DFT results

## AgMnCu₂F₇ (C2/m, #12)
r²SCAN results
largest local spin magnetic moment μ_spin: 4.330 Bohr magnetons

## Mg₄Ni₅Ga₆ (R3m, #160)
GGA-PBE results
largest local spin magnetic moment μ_spin: 0.000 Bohr magnetons

## Co₃Zn₂O₈ (P6₃mc, #186), (0001) plane strained biaxially by +0.5%
GGA-PBEsol results
largest local spin magnetic moment μ_spin: 0.608 Bohr magnetons
energy relative to the unstrained structure: 0.355 meV per atom
average in-plane stress (tensile positive): 1.718 GPa

## NiSnO₂Cl₂, free-standing 2D crystal, uniaxial Δa/a_0 = +1.5%, with a the shortest lattice vector
GGA-PBE results
largest local spin magnetic moment μ_spin: 1.551 Bohr magnetons
energy relative to the unstrained structure: 1.676 meV per atom
uniaxial stress (tension positive): 1.504 N/m

## Pd₂Ni₅ (R3̄m, #166), opposite spins on successive (112̄0) layers
GGA-PBEsol results
largest local spin magnetic moment μ_spin: 0.174 Bohr magnetons
E − E(FM start): 64.18 meV per Ni atom

## BaCoF₄ (Cmc2₁, #36)
r²SCAN results
largest local spin magnetic moment μ_spin: 2.767 Bohr magnetons
experiment: ordered moment = 3.4 μB (for Co, 4.7 K)

## Bi₂RuFeO₆ (R3, #146)
HSE06 results
remark: doubtful
largest local spin magnetic moment μ_spin: 4.151 Bohr magnetons

## dwornikite (H₂NiSO₅), under uniaxial strain of +2% in the [001] direction
HSE06 results
largest local spin magnetic moment μ_spin: 1.773 Bohr magnetons

## NaCoZr₂F₁₁ (C2/m, #12)
PBE+U results
largest local spin magnetic moment μ_spin: 2.715 Bohr magnetons

## La₂FeAlO₆ (P4/mmm, #123), pressure: 20 GPa
GGA-PBE results
remark: doubtful
largest local spin magnetic moment μ_spin: 1.931 Bohr magnetons

## CsVBr₃ (P6₃/mmc, #194), (101̄0) plane strained biaxially by +4.5%
GGA-PBEsol results
remark: not the ground state
largest local spin magnetic moment μ_spin: 2.494 Bohr magnetons
energy relative to the unstrained structure: 12.32 meV per atom
average in-plane stress (tensile positive): 1.301 GPa
experiment: unstrained CsVBr3 (CsNiCl3 type, P63/mmc): ordered moment = 1.8 μB (for V, extrapolated to 0 K, neutron diffraction)

## Na2TiMn3O8 (Cc)
PBE+U results
largest local spin magnetic moment μ_spin: 3.930 Bohr magnetons

## Rb2LiOs2O6 (R-3)
GGA-PBEsol results
largest local spin magnetic moment μ_spin: 0.385 Bohr magnetons

## Cr₃AsO₇ (R3m, #160)
r²SCAN results
largest local spin magnetic moment μ_spin: 2.940 Bohr magnetons

## TiVO3 (R3c), +1% biaxial strain in the (10-10) plane
r²SCAN results
largest local spin magnetic moment μ_spin: 2.138 Bohr magnetons
energy relative to the unstrained structure: 1.903 meV per atom
average in-plane stress (tensile positive): 3.178 GPa

## AgFe₂BiO₄ (P4/nmm, #129)
PBE+U results
largest local spin magnetic moment μ_spin: 3.720 Bohr magnetons

## CdCoAs₂O₇ (C2/c, #15)
PBE+U results
largest local spin magnetic moment μ_spin: 2.720 Bohr magnetons

## AlBiFe₂O₆ (R3, #146), pressure: 3 GPa
GGA-PBEsol results
largest local spin magnetic moment μ_spin: 3.677 Bohr magnetons

## YNiP (P6₃/mmc, #194)
GGA-PBE results
largest local spin magnetic moment μ_spin: 0.000 Bohr magnetons

## SbCrO3 (P4mm), at 6 GPa
GGA-PBEsol results
largest local spin magnetic moment μ_spin: 2.641 Bohr magnetons

## FeAsO₃ (R3m, #160)
revPBE results
remark: not the ground state
largest local spin magnetic moment μ_spin: 3.879 Bohr magnetons

## Fe (Fm3̄m, #225)
WC results
remark: doubtful
largest local spin magnetic moment μ_spin: 0.000 Bohr magnetons
experiment: Fe (γ (fcc), Fm-3m): ordered moment = 0.7 μB (for Fe, approximate, metastable γ-Fe at low temperature)

## O3-NaRuO₂, under uniaxial strain of -4.5% in the [0001] direction
RPBE results
largest local spin magnetic moment μ_spin: 0.790 Bohr magnetons

## W₂CrCo₃Ga₂ (Pn3̄m, #224)
GGA-PBE results
largest local spin magnetic moment μ_spin: 0.740 Bohr magnetons

## RuPdGe (P4/nmm, #129)
LDA results
remark: doubtful
largest local spin magnetic moment μ_spin: 0.000 Bohr magnetons

## Li5Mn2Ni5O12 (C2)
PBE+U results
largest local spin magnetic moment μ_spin: 3.210 Bohr magnetons

## CdCoO₂ (P4̄m2, #115)
LAK results
largest local spin magnetic moment μ_spin: 2.580 Bohr magnetons

## Ba₃VP₃ (P2₁/c, #14)
GGA-PBE results
largest local spin magnetic moment μ_spin: 0.250 Bohr magnetons

## CuZn2O3 (R3), at 5 GPa
GGA-PBEsol results
largest local spin magnetic moment μ_spin: 0.462 Bohr magnetons

## Mn2P2S3Se3 (R3)
GGA-PBE results
largest local spin magnetic moment μ_spin: 4.073 Bohr magnetons
experiment: MnPS1.5Se1.5 (alloy, layered rhombohedral, MnPSe3 type, R-3): ordered moment = 4.37 μB (for Mn, 15 K, neutron magnetic PDF)

## AuCrF₄ (P2₁/m, #11)
PBE+U results
largest local spin magnetic moment μ_spin: 3.000 Bohr magnetons

## TiBiFe₂O₆ (R3, #146)
HSE06 results
largest local spin magnetic moment μ_spin: 4.113 Bohr magnetons